First-principles data

| crystal | symmetry | system | theory | remark | result | lab value |
|---|---|---|---|---|---|---|
| As4Se5 | P21/m | under an applied pressure of 6 GPa | rVV10 | without LO-TO splitting | top optical phonon 244 cm-1 | - |
| SnAl2Se | I-42d | ε_biax = +3% in the (110) plane | r2SCAN | doubtful | mean electronic relative permittivity 11.46; long-wavelength refractive index (mean over directions) 3.386 | - |
| CaTiNbIr2 | I-4m2 | - | LDA (VWN) | - | density of states within about 0.2 eV of the Fermi level 0.625 states/eV per atom | - |
| CuMg | P4/mmm | with the lattice vectors of MgNi | r2SCAN+SOC | - | density of states within about 0.2 eV of the Fermi level 0.264 states/eV per atom | - |
| Ta3TiW2C3 | P3m1 | - | PBEsol | - | volume 13 Å³/atom | - |
| RuLa | Pm-3m | - | r2SCAN | doubtful | mean Fermi velocity 6.706 10⁵ m/s | - |
| PbCd3S4 | Cm | +3% biaxial strain in the (100) plane | HSE06 | - | volume 28 Å³/atom | - |
| L12 Cu3Fe | Pm-3m | - | HSE12 | not the ground state; without LO-TO splitting | top optical phonon 240 cm-1 | - |
| Ni5Ta | F-43m | +1.2% strain applied along the [111] axis | PBEsol | without LO-TO splitting | top optical phonon 463 cm-1 | - |
| KAgH3 | I4/mmm | - | PBEsol | without LO-TO splitting | top optical phonon 1365 cm-1 | - |
| HgAg2GeTe4 | I-4 | - | optB88-vdW | - | energy of formation 0.0 eV/atom | - |
| α-silver gallium oxide | - | - | M05-2X | - | calculated band gap 5.8 eV | optical gap = 2.4 eV (powder, optical onset) |